crystal; symmetry; system; functional; calculated minimum direct energy gap [eV]; measured
wurtzite AlN; P6₃mc, #186; -; DFT-LDA; 4.070; band gap 5.9 eV (wurtzite, 300 K)
monoclinic ZnHg₄CdS₆; Cm, #8; -; RPBE; 0.281; -
InAl5As6; Pmm2; -; HSE06@PBE; 1.911; -
In3GaN4; Pm; -; SCAN; 0.285; -
ZrPtS4; P2/m; +2% uniaxial strain along [001]; PBE0@PBE; 2.193; -
monoclinic Al₃B₄N₇; Cm, #8; external pressure of 2 GPa; r2SCAN+rVV10; 3.783; -
monoclinic SnZn₂GeN₄; Pc, #7; uniaxial strain ε = +1% along [100]; GGA-PBEsol; 0.718; -
tetragonal Sn₂RbCsCl₆; P4/mmm, #123; fixed CsRbSn₂Br₆ cell; HSE06@PBE; 2.222; -
zinc-blende GaN; F-43m, #216; -2.4% isotropic strain within the (001) plane; PBE+D3(BJ)-ATM; 1.715; unstrained GaN (cubic, F-43m): band gap 3.3 eV
rhombohedral ZnCdMg₂O₄; R3m, #160; -; WC; 1.503; -
InBiSe₂Te; -; 2D slab, isotropic in-plane strain of +0.5%; PBE0@PBE; 2.393; -
rhombohedral BiZnK₄As; R3m, #160; -0.5% isotropic strain within the (10-10) plane; HSE06@PBE; 1.007; -
VAsO5; P-1; +2% biaxial strain in the (001) plane; r2SCANh; 2.398; -
trigonal Zn₃BeS₄; P3m1, #156; -; GGA-PBEsol; 2.574; -
orthorhombic Al₂GaSc₂Sb₅; Imm2, #44; -; GGA-PBEsol; 0.703; -
tetragonal Cs₂SiCl₂F₄; I4/mmm, #139; +1% isotropic strain within the (110) plane; r2SCAN meta-GGA; 6.177; -
PbV2O6; C2/m; -; HSE06 hybrid DFT; 3.321; PbV2O6 (Pnma): band gap 2.6 eV
monoclinic Al₂InN₃; Cm, #8; -; GGA-PBE; 1.765; -
rhombohedral Zn₂Cd₂S₃Se; R3m, #160; uniaxial strain ε = +1.5% along [0001]; r2SCANh; 1.423; -
wurtzite AlAs; -; biaxially strained by +3% in the (0001) plane, cell otherwise fixed; PBE0@PBE; 2.590; unstrained AlAs (zincblende, F-43m): smallest direct gap 3.14 eV (300 K, transmission)
rock-salt SrS; Fm-3m, #225; -; GW (G₀W₀@PBE); 4.500; smallest direct gap 4.83 eV (NaCl type, single crystal, 2 K, direct gap at X point)
Al2PSb; R3m; at 4 GPa; HSE06 hybrid DFT; 1.259; -
orthorhombic AlB₃P₄; Imm2, #44; -; PBE+D3(BJ); 0.902; -
orthorhombic SnSi₂O₆; C222, #21; external pressure of 2 GPa; GGA-PBE; 3.486; -
alpha-CsCl; Pm-3m, #221; -; GW (G₀W₀@PBE); 7.881; band gap 8.1 eV
monoclinic Mo₂W₂S₅Te₃; Cm, #8; -1.5% isotropic strain within the (010) plane; PBE+D3(BJ); 1.242; -
tetragonal SnZrBa₂O₆; P4/mmm, #123; -; PBE0@PBE; 4.590; BaZr0.5Sn0.5O3 (alloy, Pm-3m): band gap 4.2 eV (UV-vis diffuse reflectance at room temperature)
YScInN3; P3m1; -1.6% biaxial strain in the (10-10) plane; GGA-PBEsol; 1.909; -
rhombohedral Ga₂AlScO₆; R3, #146; -; GGA-PBEsol; 3.756; -
NaMnAs; P4/nmm; -2.4% biaxial strain in the (110) plane; GGA-PBEsol; 0.357; -
trigonal Al₂GaN₃; P3m1, #156; +1% isotropic strain within the (0001) plane; GLLB-SC; 4.482; Al2GaN3 (alloy, P63mc): band gap 4.87 eV (film, optical transmittance and reflectance)
rhombohedral Zn₃Cd₂S₅; R3m, #160; -1% isotropic strain within the (11-20) plane; WC; 1.533; -